{"formula": "bracewellite (HCrO₂)", "lab value": "Cr2O3(H2O) (phase not stated): formation enthalpy = -360 kcal/mol (298 K)", "xc": "DFT (r2SCAN)", "formation energy [eV/atom]": -1.9}
{"formula": "Mg₄TeSe₃", "sg": "#215", "xc": "MACE-MPA-0 (machine-learned potential)", "bulk modulus [GPa]": 46}
{"formula": "WNb₃O₈", "sg": "#71", "xc": "MS2", "calculated band gap [eV]": 0.0}
{"formula": "BNO₄", "sg": "#82", "xc": "DFT (PBEsol)", "density [g/cm³]": 3.050, "mean distance to the nearest neighbour [Å]": 1.396, "lattice constant a [Å]": 4.013, "lattice constant c [Å]": 6.004, "mean distance from the N site to its 4 nearest neighbours [Å]": 1.380}
{"formula": "SnSi₄", "sg": "#160", "case": "(0001)-plane biaxial strain: +0.75%", "xc": "DFT (PBEsol)", "strain normal to the (0001) plane [%]": -0.350}
{"formula": "Al₂AsSb", "sg": "#160", "xc": "r2SCAN+rVV10", "electron effective mass [m_e]": 0.13}
{"formula": "Sb₂Al₂P₃As", "sg": "#38", "xc": "LAK", "density of states within about 0.2 eV of the Fermi level [states/eV per atom]": 0.331}
{"formula": "Bi₂Pt", "sg": "#139", "lab value": "Bi2Pt (Pa-3): volume = 25.08 Å³/atom (diffraction)", "xc": "PBE+D3(BJ)", "volume [Å³/atom]": 24}
{"formula": "Mn₆Mg₁₇Ca₆", "sg": "#225", "xc": "DFT (PBE)", "magnetic moment [μB/atom]": 0.8}
{"formula": "MnCoNi2", "sg": "Pmmm", "case": "-2.4% biaxial strain in the (001) plane, other dimensions held", "xc": "PW91", "remark": "not the ground state", "density of states within about 0.2 eV of the Fermi level [states/eV per atom]": 1.331, "mean Fermi velocity [10⁵ m/s]": 1.956, "spin polarisation near the Fermi level [%]": 7.69, "largest spin moment on one atom [μB]": 2.331}
{"formula": "Ge", "sg": "#96", "lab value": "Ge (Fd-3m): shear modulus = 55.3 GPa, Young's modulus = 132 GPa, Poisson's ratio = 0.28, microindentation hardness = 800 kgf/mm² (single crystal), longitudinal speed of sound = 5400 m/s (low frequency)", "xc": "DFT (PBE)", "shear modulus (Hill average) [GPa]": 42.47, "Young's modulus (Hill average) [GPa]": 100.2, "Poisson's ratio (Hill average)": 0.179, "Vickers hardness (empirical estimate) [GPa]": 6.413, "longitudinal speed of sound in a polycrystal [km/s]": 4.413}
{"formula": "In₈PAs₇", "sg": "#121", "xc": "MACE-MPA-0+D3(BJ) (machine-learned potential)", "lowest optical phonon at the zone centre (negative if imaginary) [cm⁻¹]": 49.49}
{"formula": "Li3Bi", "sg": "P63/mmc", "case": "-0.8% uniaxial strain along [0001]", "xc": "PBE+D3", "electron effective mass [m_e]": 0.28}
{"formula": "wurtzite AlP", "sg": "#186", "lab value": "AlP (F-43m): formation enthalpy = -39.8 kcal/mol (298 K)", "xc": "DFT (r2SCAN)", "formation energy [eV/atom]": -0.7}
{"formula": "rock-salt ScN", "lab value": "bulk modulus = 221 GPa (powder, synchrotron XRD in a diamond anvil cell to 53.9 GPa)", "xc": "DFT (LDA)", "bulk modulus [GPa]": 219}
{"formula": "GaYN₂", "sg": "#156", "case": "(0001)-plane biaxial strain: +1.2%", "xc": "DFT (PBE)", "volume [Å³/atom]": 15}
{"formula": "H₄PF", "sg": "#186", "xc": "DFT (PBE)", "electron effective mass [m_e]": 0.55}
{"formula": "SnBe₃", "sg": "#187", "xc": "DFT (PBE)", "remark": "doubtful: it includes the strain energy of another functional's geometry", "formation energy [eV/atom]": 0.8}
{"formula": "WTa₂ZrC₄", "sg": "#65", "case": "(010)-plane biaxial strain: +3%", "xc": "PW91", "density of states within about 0.2 eV of the Fermi level [states/eV per atom]": 0.337}
{"formula": "L12 Al₃Li", "case": "uniaxially strained by -0.75% along [111]", "xc": "DFT (LDA)", "density of states within about 0.2 eV of the Fermi level [states/eV per atom]": 0.308, "mean Fermi velocity [10⁵ m/s]": 12.03, "energy relative to the unstrained cell [meV/atom]": 0.272, "uniaxial stress, positive in tension [GPa]": -0.839}
{"formula": "rock-salt VC", "sg": "Fm-3m", "lab value": "Poisson's ratio = 0.22 (cubic)", "xc": "optB86b-vdW", "elastic constant C44 [GPa]": 193.9, "Poisson's ratio (Hill average)": 0.216, "longitudinal speed of sound in a polycrystal [km/s]": 10.20, "transverse speed of sound in a polycrystal [km/s]": 6.138, "elastic Debye temperature [K]": 975.8}
{"formula": "Ti₂LaNaO₆", "sg": "#38", "xc": "DFT (PBE)", "lattice constant a [Å]": 7.856, "lattice constant b [Å]": 5.515, "lattice constant c [Å]": 5.531, "density [g/cm³]": 4.901, "mean distance to the nearest neighbour [Å]": 2.052, "shortest distance from Ti to its first shell of neighbours [Å]": 1.893}
{"formula": "Sn₂Pd₄Si₃", "sg": "#38", "case": "fixed Pd₄Ge₂Si₃ cell", "xc": "DFT (r2SCAN)", "density of states within about 0.2 eV of the Fermi level [states/eV per atom]": 0.364}
{"formula": "beta-AlGaO₃", "case": "(010)-plane biaxial strain: +1.2%", "lab value": "AlGaO3 (alloy, R-3c): band gap = 6.45 eV (film, XPS energy-loss onset)", "xc": "HSE06@PBE", "calculated band gap [eV]": 4.6}
{"formula": "ScSiGeNbO₈", "sg": "#119", "xc": "hybrid DFT (HSE06)", "calculated band gap [eV]": 4.7}
{"formula": "Al₁₀WNb", "sg": "#149", "case": "(0001)-plane biaxial strain: -1.5%", "xc": "MACE-MPA-0 (machine-learned potential)", "volume [Å³/atom]": 15}
{"formula": "PdRuGe₂", "sg": "#4", "case": "(001)-plane biaxial strain: +1.2%", "xc": "DFT (PBE)", "volume [Å³/atom]": 15}
{"formula": "stannite SnZnCu₂Se₄", "lab value": "SnZnCu2Se4 (tetragonal, I-4): band gap = 1.0 eV", "xc": "DFT (LDA)", "calculated band gap [eV]": 0.0}
{"formula": "In₄Cu", "sg": "#68", "xc": "MACE-MPA-0 (machine-learned potential)", "volume [Å³/atom]": 24}
{"formula": "Al₄Ni₃", "sg": "#12", "xc": "DFT (LDA)", "density of states within about 0.2 eV of the Fermi level [states/eV per atom]": 0.257}
{"formula": "Au₇InO₄", "sg": "#12", "case": "(100)-plane biaxial strain: +3%", "xc": "DFT (PBE)", "lattice constant b [Å]": 6.804, "lattice constant c [Å]": 10.26, "density [g/cm³]": 10.98, "strain normal to the (100) plane [%]": -5.241}
{"formula": "B₆N₃AsP₂", "sg": "#8", "case": "biaxially strained by +3% in the (001) plane, cell otherwise fixed", "xc": "DFT (PBEsol)", "density of states within about 0.4 eV of the Fermi level [states/eV per atom]": 0.036, "energy relative to the unstrained cell [meV/atom]": 27.96, "mean in-plane stress, positive in tension [GPa]": 15.75}